Computed values

1. Y₂Tl₃Pb₃ (Pmmm): DFT-r2SCAN mass per unit volume 10.61 g/cm3, energy relative to competing phases 18 meV per atom, cohesive energy of the solid 3.22 eV/atom, D(E_F) 0.48 per eV per atom
2. Tl₅Co₂Cl₁₀ (P2): r²SCAN+U mean atomic volume 31.4 Å^3/atom
3. Zn(OH)₂·3H₂O (P1): r²SCAN+rVV10 formation energy per atom -1.13 eV/atom
4. Sr2CuO2F2 (I4/mmm): DFT-HSE06 formation energy per atom -2.75 eV/atom
5. Rb₃W₂Cl₉ (R3m): DFT-PBE mean atomic volume 29.1 Å^3/atom
6. KMgSb (P4/nmm): DFT-r2SCAN magnetization M 0.00 μB/atom
7. Sc₂SnH₂ (I4/mmm): DFT-r2SCAN computed band gap 0.00 eV
8. HfPtCu (Cmcm): DFT-r2SCAN mass per unit volume 14.72 g/cm3, cohesive energy of the solid 6.14 eV/atom, D(E_F) 0.358 per eV per atom
9. Ga₃Te₃I₂Br (P31m): r²SCAN+rVV10 mass per unit volume 5.02 g/cm3, energy relative to competing phases 20 meV per atom, cohesive energy of the solid 2.86 eV/atom
10. Th₇Ni₃ (P6₃mc): DFT-r2SCAN mean atomic volume 25.9 Å^3/atom [measured: volume 26.23 Å³/atom (diffraction)]
11. cotunnite-type barium difluoride: r²SCAN0 computed min. direct gap 10.34 eV, mass per unit volume 5.49 g/cm3, energy relative to competing phases 24 meV per atom [measured: density 5.409 g/cm³ (orthorhombic); BaF2 (fluorite, Fm-3m): smallest direct gap 11.0 eV (single crystal, Γ15-Γ1 interband transition, above exciton peak, reflection spectra)]
12. rock-salt indium(III) nitride: DFT-r2SCAN formation energy per atom 0.07 eV/atom [measured: InN (P63mc): formation enthalpy -0.104 eV/atom (298 K)]